{"compound": "WSeS", "space_group": "P-3m1", "method": "HSE06+D3", "computed E_gap [eV]": 1.12, "measured": "WSeS (P3m1): optical gap 1.9 eV (film, 1 layer, 0 K, photoluminescence)"}
{"compound": "NaHf3Pt3CuSn2Sb2 (10-17)", "space_group": "#160", "method": "DFT-r2SCAN", "remark": "may be polar", "specific surface energy [J/m2]": 1.54}
{"compound": "Li3B2C6", "space_group": "#42", "method": "phonons alone in r2SCAN, at 300 K", "r2SCAN electron mean free path at 300 K [nm]": 24.5}
{"compound": "SrFeCuAs2", "space_group": "#66", "system": "double counting: fixed, bands: r2scan, kelvin: 600, wavelength: 5000", "method": "r2SCAN+DMFT at 600 K with no U on the anions and a fixed double counting, paramagnetic, from the conductivity under 0.5 eV", "plasma energy ħω_p from σ1(ω) below 0.5 eV in dynamical mean-field theory [eV]": 2.91}
{"compound": "Cs3Bi2V3O12", "space_group": "#9", "method": "DFT-r2SCAN", "rigidity modulus [GPa]": 22, "Young's modulus [GPa]": 55}
{"compound": "NdScTe2", "space_group": "R-3m", "method": "DFT-r2SCAN", "remark": "4f moments left out", "net magnetization [μB/atom]": 0.00}
{"compound": "half-Heusler ThNiSn", "system": "temperature: 300", "method": "Boltzmann equation in r2SCAN", "orientationally averaged κ_lat at 300 K from r2SCAN [W/(m K)]": 6.58, "r2SCAN BTE phonon thermal conductivity κph in the direction of poorest heat conduction at 300 K [W/(m K)]": 6.58, "r2SCAN Boltzmann-transport lattice thermal conductivity anisotropy (highest/lowest direction) at 300 K": 1.00, "mean ratio of phonon line width to phonon frequency at 300 K (DFT-BTE, r2SCAN) [%]": 1.20, "ratio of coherence conductivity κc to total lattice thermal conductivity κL at 300 K (BTE with the r2SCAN functional) [%]": 1.76}
{"compound": "CuAu-ordered GaAs0.5P0.5", "method": "r2SCAN's bands fitted to HSE06's (with spin-orbit coupling)", "HSE06+SOC band gap of the bands used [eV]": 1.82}
{"compound": "TiVO3", "space_group": "#161", "system": "temperature: 300", "method": "Boltzmann equation in r2SCAN", "mean ratio of phonon line width to phonon frequency at 300 K (DFT-BTE, r2SCAN) [%]": 1.26, "ratio of coherence conductivity κc to total lattice thermal conductivity κL at 300 K (BTE with the r2SCAN functional) [%]": 2.11}
{"compound": "indium(I) chloride (InCl)", "space_group": "#215", "method": "DFT-r2SCAN", "net magnetization [μB/atom]": 0.00}
{"compound": "Cu2MgCr4S8", "space_group": "#166", "method": "DFT-r2SCAN", "enthalpy of formation [eV/atom]": -0.99}
{"compound": "CdTe2", "space_group": "#58", "method": "r2SCAN+rVV10", "volume per atom [Å³/atom]": 31.7}
{"compound": "CrHfSbO6", "space_group": "P-31c", "method": "r2SCAN+U", "volume per atom [Å³/atom]": 11.3}
{"compound": "Ca9Pd", "space_group": "#162", "method": "DFT-r2SCAN", "enthalpy of formation [eV/atom]": -0.16}
{"compound": "Na5Mn2AlF12 (1-10)", "space_group": "#2", "method": "r2SCAN+U", "specific surface energy [J/m2]": 0.50}
{"compound": "SiPS", "space_group": "#55", "method": "DFT-r2SCAN", "net magnetization [μB/atom]": 0.00}
{"compound": "ThOs4As10P2", "space_group": "C2/m", "system": "temperature: 300", "method": "DFT-r2SCAN", "lattice thermal conductivity κL in the c direction at 300 K from the phonon BTE with the r2SCAN functional [W/(m K)]": 5.31}
{"compound": "K2Cd2W2Te4Br3Cl3", "space_group": "P-3", "method": "r2SCAN+rVV10", "net magnetization [μB/atom]": 0.00}
{"compound": "BiTaTeO6", "space_group": "#33", "method": "DFT-r2SCAN", "computed E_gap [eV]": 3.33}
{"compound": "GaAlSiO4", "space_group": "Pna21", "method": "DFT-HSE06", "computed Eg^dir [eV]": 4.06, "computed band gap in the presence of spin-orbit coupling [eV]": 3.80}
{"compound": "ruthenium arsenide (RuAs)", "space_group": "#194", "method": "DFT-r2SCAN", "volume per atom [Å³/atom]": 15.8}
{"compound": "HfNbAs", "space_group": "#62", "system": "spin-orbit: if heavy", "method": "Ziman's formula (on r2SCAN's electron-phonon coupling, with PBEsol's spin-orbit correction)", "phonon-limited TCR at 300 K (r2SCAN, including any SOC correction) [% per K]": 0.366}
{"compound": "BiScS2", "space_group": "#15", "method": "DFT-r2SCAN", "width of the hyperbolic energy window [eV]": 1.16, "metric chroma (C*)": 5, "lightness in CIE L*a*b* colour space": 67, "colour coordinate a*": -2, "CIELAB b*": 4, "minimum plasma frequency over polarization directions [eV]": 0.80}
{"compound": "TlCdO2", "space_group": "P4/mmm", "method": "DFT-r2SCAN", "volume per atom [Å³/atom]": 14.6}
{"compound": "potassium cuprate(III) (KCuO2)", "space_group": "#63", "system": "temperature: 300", "method": "DFT-HSE06", "HSE06 κph(300 K) along the crystallographic c axis from the Peierls–Boltzmann equation [W/(m K)]": 14.77}
{"compound": "rubidium bismuth molybdate (RbBiMo2O8)", "space_group": "#14", "system": "(100) surface plane", "method": "DFT-r2SCAN", "specific surface energy [J/m2]": 0.30}
{"compound": "KLiNb2Se4", "space_group": "P-3m1", "method": "r2SCAN+rVV10", "rigidity modulus [GPa]": 48, "Young's modulus [GPa]": 116}
{"compound": "TiBeB (10-13)", "space_group": "#194", "method": "DFT-r2SCAN", "specific surface energy [J/m2]": 2.91}
{"compound": "RhSi4O8N2Br", "space_group": "#11", "method": "r2SCAN+rVV10", "enthalpy of formation [eV/atom]": -2.25}
{"compound": "PdSi12As6", "space_group": "#148", "method": "DFT-r2SCAN", "volume per atom [Å³/atom]": 21.4}
{"compound": "Ba6O5", "space_group": "#123", "method": "r2SCAN, from the optical spectrum", "Drude plasma energy ħω_p [eV]": 2.33}
{"compound": "YMg3As3 (11-23)", "space_group": "#148", "method": "DFT-r2SCAN", "E_vac − E_VBM [eV]": 4.14}